DFT results

compound & space group & case & theory & remark & result & experimental value \\
\hline
stannite copper cadmium tin sulfide & - & - & PET-OMAD-S (machine-learned potential) & without LO-TO splitting & top zone-centre optical mode 336 cm⁻¹ & - \\
β-molybdenum monoboride & No. 63 & - & LDA & - & volume per atom 10.0 Å^3/atom & MoB (I41/amd): volume 10.23 Å³/atom (diffraction) \\
tetrapalladium sulfide (Pd$_4$S) & No. 114 & +1% uniaxial strain along [110] & PBEsol & - & lowest ω$_{opt}$(Γ) (< 0 if imaginary) 60.46 cm⁻¹ & - \\
Mg$_4$SSe$_2$Te & No. 160 & - & r2SCAN & - & effective mass of electrons 0.23 m_e & - \\
rhombohedral BTO & - & -0.8% biaxial strain in the (11-20) plane & HISS & - & calculated smallest valence-to-conduction band gap at the same k-point 4.887 eV & unstrained BaTiO3 (P4mm): smallest direct gap 3.05 eV (298 K, optical absorption) \\
C40 CrSi2 & P6222 & -2% biaxial strain in the (0001) plane & PET-MAD-S 1.6 (machine-learned potential) & - & volume per atom 11.3 Å^3/atom & unstrained CrSi2 (P6422): volume 12.02 Å³/atom (diffraction) \\
Na2Mg2SbAs & P4mm & 1 + 1 superlattice & HSE06 & - & arithmetic mean of the Voigt and Reuss shear moduli 19.44 GPa; VRH-averaged elastic modulus E 48.69 GPa; highest Γ-point phonon frequency of the simulation cell 299.5 cm⁻¹; Voigt-Reuss-Hill Poisson ratio ν$_{VRH}$ 0.252; speed of sound (longitudinal, polycrystalline) 4.271 km/s; S-wave velocity of the polycrystalline material 2.459 km/s & - \\
Cd$_5$S$_2$Te$_3$ & No. 119 & - & SCAN+rVV10 & - & volume per atom 30.3 Å^3/atom & - \\